First-principles data

Calculations on HfLiNi (I4mm) with optPBE-vdW yield a V/N of 15.4 Å³/atom.
Calculations on YCu5Te (P4/mmm) with PET-OMat-S (machine-learned potential) yield a lowest q = 0 optical phonon frequency ν_opt (minus sign if imaginary) of -53.39 cm⁻¹.
Calculations on Au3SF2 (Immm) with r²SCAN+D3(BJ) yield an a-axis lattice constant of 3.535 angstrom, a unit cell dimension b of 4.696 angstrom, a lattice parameter c of 12.03 angstrom, a ρ of 10.99 g cm⁻³, an average nearest-neighbor distance of 2.268 angstrom and a shortest center-to-vertex distance in the S coordination polyhedron of 2.348 angstrom.
With DFT-PBEsol, we obtain for HfMoSi (P-62m) (remark: doubtful) a ρab (phonon-limited, 300 K) of 156.8 micro-ohm cm, a phonon resistivity ρph parallel to c at room temperature of 66.37 micro-ohm cm, an EPC constant λ of 0.865 and an electron mean free path at room temperature of 1.495 nm.
Calculations on Mo5Ru (P4/mmm) with HSE03 yield a computed energy gap of 0.00 eV.
With r²SCAN-L, we obtain for Ba2PdCuP2 (P-6m2) an electronic density of states near the Fermi level (within about 0.2 eV) of 0.275 states/eV per atom.
With TPSSh, we obtain for K3YI6 (R-3) a computed energy gap of 4.40 eV.
Calculations on PbZn3S4 (P-43m) with DFT-PBEsol yield a computed minimum direct band gap of 1.760 eV.
With optPBE-vdW, we obtain for Mg2NiPd (Fm-3m) a formation energy of -0.46 eV/atom.
Calculations on Ba2SrO3 (Cmcm) (at 6 GPa) with DFT-r2SCAN yield an a-axis lattice constant of 10.97 angstrom, a unit cell dimension b of 6.237 angstrom, a lattice parameter c of 6.341 angstrom, a ρ of 6.284 g cm⁻³, an average nearest-neighbor distance of 2.574 angstrom and a shortest center-to-vertex distance in the O coordination polyhedron of 2.528 angstrom.
Calculations on Rb2WOCl5 (I4mm) with DFT-HSE06 yield a V/N of 28.3 Å³/atom.
With vdW-DF3-opt1, we obtain for LaYMgAl (Imm2) an electronic density of states near the Fermi level (within about 0.4 eV) of 0.738 states/eV per atom.
With PET-OMat-S (machine-learned potential), we obtain for L12 CrPd3 (-1% uniaxial strain along [001]) a V/N of 14.8 Å³/atom.
With SevenNet-l3i5 (machine-learned potential), we obtain for Co2Sn3 (P-3m1) a lowest q = 0 optical phonon frequency ν_opt (minus sign if imaginary) of 54.25 cm⁻¹.
Calculations on B4P2AsSb (P-4m2) with DFT-r2SCAN yield a formation energy of -0.10 eV/atom.
With DFT (LDA), we obtain for RbK3Na2P2 (P3m1) a direction-averaged hole mass mh (harmonic mean) of 0.975 mₑ.
With DFT-r2SCAN, we obtain for Be2Cd2Se3S (Cm) a direction-averaged hole mass mh (harmonic mean) of 0.411 mₑ.
With DFT (LDA), we obtain for LaYO2Te (I4mm) a lowest q = 0 optical phonon frequency ν_opt (minus sign if imaginary) of 79.09 cm⁻¹.
Calculations on rhombohedral LaAlO3 (R-3c) (+1.2% uniaxial strain along [1-100]) with DFT-r2SCAN yield a lowest q = 0 optical phonon frequency ν_opt (minus sign if imaginary) of 38.70 cm⁻¹, a lattice thermal conductivity (κxx + κyy + κzz)/3 at room temperature of 10.06 W/(m K), an in-plane (⊥ c) lattice thermal conductivity at room temperature of 9.624 W/(m K), a phonon thermal conductivity along the c-axis at room temperature of 10.93 W/(m K) and a Tr(κL)/3 at room temperature with zero isotopic mass variance of 10.07 W/(m K). When unstrained LaAlO3 (R-3c) is measured, the thermal conductivity is 0.32 W/(cm K) (single crystal, substrate at superconducting YBCO bolometer operating temperature) and the thermal conductivity is 9 W/(m K) (295 K).
With mBJ, we obtain for Mg5S2Se3 (Imm2) a computed energy gap of 4.15 eV.
Calculations on MgSe2 (Pnnm) with DD-PBE0 yield a computed energy gap of 1.92 eV.
Calculations on CaPdAuAg (I-4m2) with PET-MAD-S 1.6 (machine-learned potential) yield an elastic stiffness coefficient c44 of 43.09 GPa, a polycrystalline Poisson's ratio ν (Hill average) of 0.366, an aggregate compressional wave velocity VP of 3.386 km s⁻¹, a polycrystalline transverse sound velocity of 1.557 km s⁻¹ and a Debye temperature from elastic constants of 196.5 K.
With GAM, we obtain for Ga3AlAs3Sb (R3m) (+3.6% shear strain between [0001] and [1-100]) a lowest q = 0 optical phonon frequency ν_opt (minus sign if imaginary) of 43.50 cm⁻¹.
Calculations on TaCoNi (Imma) with PBEsol+SOC yield an electronic density of states near the Fermi level (within about 0.4 eV) of 1.241 states/eV per atom.